SiO2 in P21/c, no. 14; HSE; calculated direct gap Eg,dir: 7.381 eV; vs lab value: SiO2 (P42/mnm): optical gap = 8.75 eV (single crystal, 290 K, optical absorption threshold)
CaAgSb in P63mc, no. 186; HSE; calculated direct gap Eg,dir: 1.209 eV